{"formula": "YCuS2", "sg": "P3m1", "xc": "DFT (PBEsol)", "static dielectric constant κ": 15}
{"formula": "triclinic Mg₂SiGeO₆", "sg": "P1", "xc": "r2SCAN meta-GGA", "mean atomic volume [Å3/atom]": 11}
{"formula": "PuAl3", "sg": "Pm-3m", "case": "+3% biaxial strain in the (001) plane", "xc": "HSE06 hybrid DFT", "calculated bandgap energy [eV]": 0.0}
{"formula": "NiPtO4", "sg": "P-3m1", "case": "-2% uniaxial strain along [0001]", "xc": "r2SCAN+SOC", "m_h* (harmonic average over directions) [m0]": 2.574}
{"formula": "cubic SnIr₂Mn", "sg": "Fm3̄m", "case": "lattice fixed to that of MnIr₂Ga", "xc": "WC", "calculated bandgap energy [eV]": 0.0}
{"formula": "Ti5Ga3", "sg": "Cmmm", "xc": "PET-OMAD-S (machine-learned potential)", "mean atomic volume [Å3/atom]": 16, "lab value": "Ti5Ga3 (P63/mcm): volume 16.55 Å³/atom (diffraction)"}
{"formula": "tetragonal Hg₄CdSe₅", "sg": "I4̄", "case": "-4.5% isotropic strain within the (001) plane", "xc": "r2SCAN meta-GGA", "E(ε) − E(0) [meV per atom]": 15.43, "half-trace of the in-plane stress tensor (compression negative) [GPa]": -1.895}
{"formula": "wurtzite CdTe", "sg": "P6₃mc", "case": "+1.2% shear, axes [112̄0] and [11̄00]", "xc": "r2SCAN meta-GGA", "m_h* (harmonic average over directions) [m0]": 0.259, "E(ε) − E(0) [meV per atom]": 0.195, "τ_shear [GPa]": 0.158, "lab value": "unstrained CdTe (zincblende, F-43m): hole mass 0.66 m_e (77 K)"}
{"formula": "orthorhombic GaCd₂CuS₄", "sg": "Pmn2₁", "xc": "HSE06 hybrid DFT", "calculated minimum direct energy gap [eV]": 1.980, "median energy of optical transitions [eV]": 6.916}
{"formula": "Pb2HgS3", "sg": "Immm", "xc": "r2SCAN meta-GGA", "mass density [g/cc]": 7.925, "mean NN distance [Å]": 2.818, "lattice constant a [Å]": 4.086, "b-axis length [Å]": 5.960, "c-axis length [Å]": 12.24, "mean S-site bond distance (CN = 6) [Å]": 2.920}
{"formula": "tetragonal LuNaO₂", "sg": "I4₁/amd", "case": "lattice fixed to that of NaTbO₂", "xc": "DFT (PBEsol)", "calculated bandgap energy [eV]": 3.4}
{"formula": "tetragonal PdUAs₂", "sg": "P4/nmm", "xc": "DFT (PBEsol)", "lattice constant a [Å]": 3.941, "c-axis length [Å]": 9.336, "mass density [g/cc]": 11.32, "mean NN distance [Å]": 2.742}